DFT results

1. KPb2 (Imma): DFT (PBEsol) cell volume per atom 35.1 Å^3/atom; vs measured: KPb2 (P63/mmc): volume 34.44 Å³/atom (diffraction)
2. ordered Hf0.5Ti0.5Cl2 (Pmmn): r2SCAN+D4 cell volume per atom 20.4 Å^3/atom
3. ordered K0.5Li0.5F (I-42d): r2SCAN meta-GGA cell volume per atom 13.8 Å^3/atom
4. Th2WTeO10 (P-1): r2SCAN meta-GGA cell volume per atom 14.8 Å^3/atom
5. ordered Rb0.5Na0.5MgF3 (I4mm): DFT (PBEsol) cell volume per atom 12.8 Å^3/atom
6. BiNbS2 (R3m): r2SCAN meta-GGA cell volume per atom 21.9 Å^3/atom
7. NbFeAs (F-43m): r2SCAN meta-GGA cell volume per atom 15.1 Å^3/atom
8. HfBr (R-3m): rev-vdW-DF2 cell volume per atom 24.1 Å^3/atom